GaAlPAs (R3m) (-1% uniaxial strain along [0001]) was studied in SCAN0, where its average volume per atom equals 21.1 Å³ per atom.

alpha-RbN3 (I4/mcm) was studied in PET-MAD-S 1.6 (machine-learned potential), where its E_form equals -0.23 eV/atom. In experiments on it, the formation enthalpy is -0.29 kJ/mol.

Within PET-OMat-S (machine-learned potential), CsAgMgTe2 (cesium silver magnesium telluride) (I-4m2) is found to have an average volume per atom of 34.7 Å³ per atom.

intermetallic AgCuAl2 (Pmm2) was studied in PBEsol, where its resistivity ρ at 300 K equals 7.7 μΩ·cm.

Within r2SCAN, Sc2InN3 (scandium indium nitride) (C2/m) is found to have an average volume per atom of 11.8 Å³ per atom.

Ag6S6Te (R-3m) was studied in PBEsol, where its elastic-constant Debye temperature T_D equals 187.6 K.

Cu3Te2 (R32) (on the lattice of Pd3Te2) was studied in HSE06, where its average DOS within approximately ±0.2 eV of the Fermi level equals 0.620 states/eV per atom.

Within HSE06+D3(BJ), 1T-S2Ta (remark: without LO-TO splitting) is found to have an ω_max(Γ) of 400 1/cm. Experiment gives S2Ta (2H, P63/mmc) a highest zone-centre phonon of 404 cm⁻¹ (single crystal, 300 K, Raman spectroscopy).

Within WC, W (+2.25% uniaxial strain along [110]) is found to have an average volume per atom of 16.0 Å³ per atom. In the lab, unstrained W (Im-3m) shows a volume of 15.85 Å³/atom (298 K, diffraction).

ZnHgO2 (zinc mercury oxide) (C2/c) (-4.5% biaxial strain in the (001) plane) was studied in CHGNet 0.3.0 (machine-learned potential), where its E_strained − E_unstrained equals 18.23 meV per atom and its mean biaxial stress (tension positive) equals -4.324 GPa.

Within r2SCAN, intermetallic TiNiCuAl (F-43m) (at 8 GPa) is found to have a lowest zone-center optical phonon frequency (negative if imaginary) of 150.2 1/cm.

RbMgAuS2 (rubidium magnesium gold sulfide) (Cmme) was studied in HSE06+BSE, where its refractive index at λ = 589 nm from the Bethe–Salpeter equation equals 2.409.

Within PBEsol, Ge2Si4Ti3 (C222) is found to have a lowest zone-center optical phonon frequency (negative if imaginary) of 127.0 1/cm.

Within PBEsol, Ru2AlCu (R-3m) (remark: without LO-TO splitting) is found to have an ω_max(Γ) of 376 1/cm.

Within HSE06, AsBaF (Cmcm) is found to have a polycrystalline shear modulus in the Voigt-Reuss-Hill approximation of 25.30 GPa, a Young's modulus (Voigt–Reuss–Hill average) of 64.20 GPa, a Hill-averaged Poisson ratio of 0.269, a v_L (polycrystal) of 3.897 km s⁻¹, a shear sound speed (polycrystalline) of 2.192 km s⁻¹ and an elastic-constant Debye temperature T_D of 250.7 K.

Within HSE06, MgIn2Te4 (I4/m) is found to have a lowest zone-center optical phonon frequency (negative if imaginary) of 46.47 1/cm.

CdSnN2 (cadmium tin nitride) (I-42d) was studied in WC, where its average volume per atom equals 15.8 Å³ per atom.

intermetallic Mg2Lu2Zr (I4/mmm) was studied in r2SCAN, where its crystal density equals 6.449 g/cm^3, its mean distance to the closest neighbouring atom equals 3.192 Å, its unit-cell edge length a equals 3.361 Å, its unit-cell edge length c equals 22.33 Å and its mean distance d_avg of the 12 nearest atoms from the Lu site equals 3.327 Å.

Within HSE12s, intermetallic CuAg (I41/amd) is found to have a bulk modulus B of 94 GPa.

intermetallic Pt2Cu3 (R-3m) was studied in optB88-vdW (remark: doubtful: it includes the strain energy of another functional's geometry), where its E_form equals -0.10 eV/atom.

Within r2SCAN, intermetallic MoPd4 (R-3m) (+1.5% biaxial strain in the (0001) plane, other dimensions held) is found to have an average DOS within approximately ±0.2 eV of the Fermi level of 1.271 states/eV per atom, an E_strained − E_unstrained of 9.949 meV per atom and a mean biaxial stress (tension positive) of 6.664 GPa.

Within DSH, In5Al3N8 (indium aluminum nitride) (Cm) is found to have a theoretical direct band gap of 1.868 eV.

Within r2SCAN, InAl5Sb6 (indium aluminum antimonide) (P3m1) is found to have an average volume per atom of 30.4 Å³ per atom.

intermetallic Ba2SrAg (P4/mmm) was studied in PBEsol, where its ⟨ρλ⟩ (orientational average) equals 24.01 10⁻¹⁶ Ω m², its product of resistivity and electron mean free path in the ab plane equals 20.20 10⁻¹⁶ Ω m², its ρλ along the c-axis equals 38.55 10⁻¹⁶ Ω m², its Hill-averaged Poisson ratio equals 0.256, its v_L (polycrystal) equals 2.535 km s⁻¹ and its shear sound speed (polycrystalline) equals 1.451 km s⁻¹.